C10H14CoN4O8 (P-1): theory against experiment

### Volume
| source | value | notes |
|---|---|---|
| r2SCAN+rVV10 | 8.95 Å³/atom | calculated |
| expt. | 9.38 Å³/atom | 100 K, diffraction |
| expt. | 9.49 Å³/atom | 100 K, diffraction |